Calculated properties

SnPbSi₆ (space group #111) / SevenNet-l3i5 (machine-learned potential) (remark: without LO-TO splitting) / top optical phonon 430 cm-1
Sn2SSe3 (space group P-3m1), at 1.5 GPa / HSE06@PBE / calculated smallest direct gap 1.592 eV
tetragonal BaTiO₃, -2% uniaxial strain parallel to [100] / DFT (PBEsol) (remark: without LO-TO splitting) / top optical phonon 536 cm-1; vs experiment: unstrained BaTiO3 (tetragonal perovskite, P4mm): highest zone-centre phonon = 520 cm⁻¹ (powder, 300 K, Raman spectroscopy)
ordered In₀.₅Ga₀.₅S₀.₅Se₀.₅, 2D sheet / DFT (PBE) (remark: doubtful) / ionization energy 5.96 eV
Fe₃GeS₄O (space group #187), (0001) in-plane biaxial strain of +2.4% / DFT (PBE) / density of states within about 0.2 eV of the Fermi level 0.944 states/eV per atom / spin polarisation near the Fermi level -58.81 % / largest spin moment on one atom 3.395 μB / energy relative to the unstrained cell 6.703 meV/atom / mean in-plane stress, positive in tension 2.917 GPa
MnFeCoGa (space group F-43m) / r2SCAN meta-GGA / net moment 1.47 μB/atom; vs experiment: saturation moment per atom = 0.8 μB (5 K, SQUID magnetometry)
W (space group Pm-3n) / r2SCAN meta-GGA / density 18.85 g/cm³ / mean distance to the nearest neighbour 2.605 Å / lattice constant a 5.060 Å / shortest distance from W to another atom 2.530 Å; vs experiment: density = 19.1 g/cm³ (β (A15, Cr3Si type), pycnometric), a = 5.04 Å (β (A15), unstable phase)
ZnS (space group #156), (0001) in-plane biaxial strain of -2.4% / DFT (PBE) / energy relative to the unstrained cell 11.58 meV/atom / mean in-plane stress, positive in tension -3.762 GPa
CuS (space group F-43m) / PET-MAD-S 1.6 (machine-learned potential) / shear modulus (Hill average) 22.97 GPa / Young's modulus (Hill average) 63.69 GPa / elastic constant C11 112.8 GPa / elastic constant C12 84.10 GPa / elastic constant C44 31.52 GPa / Poisson's ratio (Hill average) 0.387
ordered Cd₀.₅Zn₀.₅Ga₂O₄ (space group #216) / GFN1-xTB (tight binding) / lowest optical phonon at the zone centre (negative if imaginary) 72.51 cm⁻¹
ZrNbMo2N4 (space group P2/m), +1.5% biaxial strain in the (001) plane / rev-vdW-DF2 / density of states within about 0.2 eV of the Fermi level 0.339 states/eV per atom
ordered PbHf₀.₅Ti₀.₅O₃ (space group #44) / DFT (PBEsol) / mean electron mass 0.85 m_e